{"formula": "CoAu2AgIn", "sg": "P3m1", "xc": "HSE", "magnetic moment [μB per atom]": 0.41}
{"formula": "C2HfSi", "sg": "P3m1, no. 156", "case": "+1% [0001] uniaxial strain, lateral dimensions fixed", "xc": "r²SCAN", "mean nearest-neighbour distance [Å]": 1.954, "minimum first-shell coordination distance d_min of Hf [Å]": 2.084, "longest Hf–neighbour distance in the first coordination sphere [Å]": 2.243}
{"formula": "Mg2Se3TeZn2", "sg": "C2, no. 5", "xc": "GGA-PBEsol", "atomic volume [A^3/atom]": 25.7}
{"formula": "CuIn4Ni", "sg": "P4/mmm, no. 123", "xc": "LAK", "density of electronic states g(E) within roughly 0.2 eV on either side of the Fermi level [states/eV per atom]": 0.365}
{"formula": "CrF6Y", "sg": "R-3, no. 148", "case": "-3% biaxial strain parallel to (0001)", "xc": "r²SCAN", "largest single-site spin moment (m_max) [μB]": 2.550, "total energy per atom referenced to zero strain [meV atom⁻¹]": -2.920, "mean biaxial stress (tension positive) [GPa]": 0.259}
{"formula": "Sr2GeO4", "sg": "P21/c", "xc": "RS-DDH", "computed VBM–CBM gap [eV]": 6.80}
{"formula": "BN", "sg": "P63/mmc, no. 194", "case": "initialized in the NiAs-type phase", "xc": "G0W0+BSE", "refractive index at λ = 589 nm from the Bethe–Salpeter equation": 2.959, "lab value": "BN (phase not stated): refractive index 2.117 (at 589 nm, 4-coordinate polymorph)"}
{"formula": "BiIn", "sg": "P4/nmm, no. 129", "case": "under +2.25% shear between [100] and [001]", "xc": "optB88-vdW", "remark": "doubtful", "density of electronic states g(E) within roughly 0.2 eV on either side of the Fermi level [states/eV per atom]": 0.298}
{"formula": "GeSi", "sg": "Pmma, no. 51", "case": "+3% biaxial strain parallel to (010)", "xc": "revM11", "computed minimum vertical band gap [eV]": 4.805}
{"formula": "AgPdTi6", "sg": "Pm-3, no. 200", "xc": "r²SCAN", "bulk modulus B [GPa]": 137}
{"formula": "Al5C3N", "sg": "P63mc, no. 186", "case": "-3% biaxial strain parallel to (10-10)", "xc": "GGA-PBEsol", "atomic volume [A^3/atom]": 10.8, "lab value": "unstrained Al5C3N (P63mc): volume 11.22 Å³/atom (diffraction)"}
{"formula": "AuPt2Sn", "sg": "P4/mmm, no. 123", "xc": "PET-OMat-S (machine-learned potential)", "elastic stiffness c44 [GPa]": 18.54, "Poisson's ratio (Voigt–Reuss–Hill average)": 0.435, "longitudinal wave velocity of the polycrystalline aggregate [km/s]": 3.312, "transverse elastic wave velocity in the polycrystal [km/s]": 1.123, "θD from the mean sound velocity [K]": 146.4}
{"formula": "CdISb", "sg": "P21/m, no. 11", "xc": "HSE06+D3(BJ)", "computed minimum vertical band gap [eV]": 0.803, "harmonic mean of the directional hole effective masses [m0]": 0.255}
{"formula": "Hg2S3Te2Zn3", "sg": "R3m, no. 160", "xc": "GGA-PBEsol", "computed VBM–CBM gap [eV]": 0.00}
{"formula": "quaternary Heusler CrFeCoGe", "sg": "F-43m", "xc": "GGA-PBEsol", "remark": "without LO-TO splitting", "highest Γ-point phonon frequency [cm^-1]": 260}
{"formula": "Cl4F2GeK2", "sg": "I4/mmm, no. 139", "xc": "DFT-LDA", "remark": "without LO-TO splitting", "highest Γ-point phonon frequency [cm^-1]": 588}
{"formula": "Ag5Rh", "sg": "P4/mmm, no. 123", "xc": "GGA-PBEsol", "magnetic moment [μB per atom]": 0.08}
{"formula": "At2Cd", "sg": "P42/nmc, no. 137", "xc": "optB86b-vdW", "computed VBM–CBM gap [eV]": 1.03}
{"formula": "Hf3N4Ti", "sg": "P4/mmm, no. 123", "xc": "GGA-PBEsol", "ρ(300 K) [μΩ·cm]": 18.6}
{"formula": "Ba5Bi2OSe", "sg": "P4/mmm, no. 123", "xc": "AK13", "harmonic mean of the directional hole effective masses [m0]": 0.381}
{"formula": "BrPZn2", "sg": "I-42d, no. 122", "case": "-1.5% uniaxial strain parallel to [001]", "xc": "RS-DDH", "computed VBM–CBM gap [eV]": 3.00}
{"formula": "AlLuS6Y2", "sg": "R3, no. 146", "xc": "MACE-MPA-0+D3(BJ) (machine-learned potential)", "elastic stiffness c44 [GPa]": 36.56, "Poisson's ratio (Voigt–Reuss–Hill average)": 0.339, "longitudinal wave velocity of the polycrystalline aggregate [km/s]": 5.253, "transverse elastic wave velocity in the polycrystal [km/s]": 2.596, "θD from the mean sound velocity [K]": 310.5}
{"formula": "Zr2Sn3S7Se3", "sg": "P3m1", "xc": "r2SCAN+D3(BJ)", "me* [m0]": 0.57}
{"formula": "gray antimony (Sb)", "case": "+1% (11-20) biaxial strain, out-of-plane dimension fixed", "xc": "GGA-PBEsol", "remark": "without LO-TO splitting", "highest Γ-point phonon frequency [cm^-1]": 141, "lab value": "Sb (R-3m): highest zone-centre phonon 150 cm⁻¹ (at room temperature, by Raman spectroscopy, on crystalline antimony of 99.999% purity)"}